Li5Sr3CuSi3O12 (P21, No. 4) by r²SCAN -> volumetric mass density 3.91 g/cm^3, cohesive energy (E_coh) 5.47 eV per atom
RbLaIr4Si4(001) slab (P4/mmm, No. 123) by r²SCAN -> E_vac − E_F 0.84 eV
Sr2TaN3 (C2/c, No. 15) by HSE06 -> computed minimum vertical gap between the valence and conduction bands 3.56 eV, computed energy gap including spin-orbit interaction 3.51 eV
CsAlTe2 (I-42d, No. 122), Be dopant on an Al site by the study of a defect (r2SCAN, against HSE06's band edges, with one trapped carrier's self-interaction removed) -> E_form (mid-gap Fermi level, growth conditions favoring the defect) 0.19 eV
Sr5In3 (I4/mcm, No. 140) by r²SCAN -> average volume per atom 39.8 A^3/atom [experimental value: volume = 39.25 Å³/atom (diffraction)]
In8Ga3AlAs12 (P1) by HSE06 -> total magnetic moment per atom 0.00 μB/atom
CaHf3N4 (R-3m, No. 166) by r²SCAN -> bulk modulus B 225 GPa
Pd16SiBi7 (I4/mmm, No. 139) by r²SCAN -> E_form -0.25 eV per atom
Fe4Co3Ru (R-3m, No. 166) by r²SCAN -> volumetric mass density 8.71 g/cm^3, cohesive energy (E_coh) 5.04 eV per atom, DOS at E_F 0.249 per eV per atom
TaRe2Rh3 (P2/c, No. 13) by r2SCAN, from the Fermi surface -> mean free-carrier plasma frequency ω_pl 4.45 eV
KBaB6Se (C2221, No. 20) by r²SCAN -> volumetric mass density 3.70 g/cm^3, cohesive energy (E_coh) 5.39 eV per atom
CaNiSi (Pnma) by PBEsol -> bulk modulus B 91 GPa
Y2Al25N27 (F222, No. 22) by r²SCAN -> E_form -1.55 eV per atom
rock-salt strontium oxide (Fm-3m, No. 225), N dopant on an O site by r2SCAN, against HSE06's band edges -> donor level below the CBM 3.59 eV, energy of the defect's acceptor level (E_VBM = 0) 2.58 eV, deepest-level depth for N 2.22 eV
Li3Ga3N4(213) slab (I-42m, No. 121) by r²SCAN -> specific surface energy 1.07 J/m²
InSn2Te2I(001) slab (Cmcm, No. 63) by r2SCAN+rVV10 -> specific surface energy 0.32 J/m²
PbCu15Cd8GaSi7Te32 (P1) by HSEsol -> average volume per atom 28.1 A^3/atom
Mg8SbTe6I (Pmn21) by r2SCAN+rVV10 -> shear modulus 12 GPa, Young's modulus 31 GPa
CsSc16N16 (I-42m) by r²SCAN -> E_form -2.07 eV per atom
low-pressure magnesium boron nitride by HSE06 -> computed bandgap energy 2.53 eV
Cu3Hg4Ga(001) slab (P4/mmm, No. 123) by r²SCAN (remark: perhaps lowered by a distortion) -> specific surface energy 0.38 J/m²
GeV2O4(OH)2 (Pnma, No. 62) by r2SCAN+U -> largest atomic magnetic moment 1.50 μ_B, saturation magnetisation μ_0M_s 0.00 T, E(lowest non-FM order) − E(FM) -30 meV per magnetic atom
VW(111) slab (Fd-3m, No. 227) by PBEsol -> specific surface energy 3.39 J/m²
bismuth(III) oxide (Bi2O3) (P23, No. 195) by r²SCAN -> average volume per atom 17.9 A^3/atom [experimental value: Bi2O3 (P-421c): volume = 16.88 Å³/atom (diffraction)]